vdW-DF-cx predicts that the (010) surface of WMoC (P21212) (7.8 Å film) has an electron work function of 3.48 eV.
DFT (r2SCAN) gives Mg2Cd4SeTe5 (Cm) (remark: doubtful: it includes the strain energy of another functional's geometry) an E_f of -0.76 eV per atom.
PBEsol+D3 gives KH (Fm-3m) a volume of 21.6 Å³/atom. In the lab, KH (Fm-3m) shows a volume of 23.15 Å³/atom (diffraction).
HSE03 predicts that monoclinic Cd3S2Se (Cm, monoclinic) has a calculated widest gap in the density of states around EF of 1.772 eV and a calculated highest occupied to lowest unoccupied eigenvalue gap of 1.772 eV.
DFT-PBE gives CsLaNF (R3m) an electron band mass of 0.70 m₀.
MACE-MPA-0+D3(BJ) (machine-learned potential) gives a neutral vacant Ga site (VGa) (site 2 of 2) in monoclinic InGa2Al3N6 (Cm, monoclinic) (36-atom supercell, referenced to the pure elements) an E_form of 6.93 eV.
MACE-MPA-0 (machine-learned potential) gives triclinic Cs2Li2SiO4 (P-1, triclinic) a volume of 16.8 Å³/atom.
r2SCAN+rVV10 predicts that an ultrathin sheet of monoclinic FeCoO4 (P2/m, monoclinic) (number of layers: 2) has a net magnetic moment μ of 0.50 Bohr magnetons per atom.